As measured, bulk InSe (P63/mmc) has a band gap of 1.28 eV. HSE06@PBE gives a sheet of β-indium(II) selenide (2-layer) a calculated band gap of 1.74 eV.
HSE06 hybrid DFT gives a (11-20) film of ordered YAs0.5Sb0.5 (~8 Å thick, indexed on the ordered crystal's axes) (remark: doubtful) a calculated band gap of 0.23 eV.
HSE03 predicts that a (001) slab of TiTaB3 (Cmcm, orthorhombic) (9.2 Å slab) has a calculated band gap of 0.00 eV.
r2SCAN meta-GGA predicts that the (010) surface of TiSi3C4 (Cm) (6.3 Å film) has a calculated band gap of 1.49 eV.
LAK gives Rb2MgFeH6 (P-3m1, trigonal) a calculated band gap of 2.23 eV.
HSE12 gives Zr5Ti4Ir4 (I4/m) a calculated band gap of 0.00 eV.
vdW-DF3-opt1 gives a (001) film of dizirconium carbide (Zr2C) (roughly 9 angstroms thick) a calculated band gap of 0.00 eV.
r2SCAN meta-GGA gives a (100) slab of RbAgInCl6 (C2, monoclinic) (6.9 Å slab) a calculated band gap of 0.00 eV.
HSEsol predicts that Mg2Cd4Se2S3Te (Cm, monoclinic) has a calculated band gap of 1.67 eV.
In experiments on Mg2SiO4 (forsterite, Pnma), the band gap is 8.8 eV (298 K, approximate value). HSE06 hybrid DFT predicts that dimagnesium silicate (Mg2SiO4) (P-3m1, trigonal) has a calculated band gap of 6.66 eV.
HSEsol predicts that a (110) slab of americium monophosphide (AmP) (Fm-3m, cubic) (6.0 Å slab) has a calculated band gap of 0.00 eV.
In the lab, YVO4 (I41/amd) shows an optical gap of 4.0 eV (absorption edge, approximate). r2SCAN meta-GGA predicts that YVO4 (I41/amd) has a calculated band gap of 3.30 eV.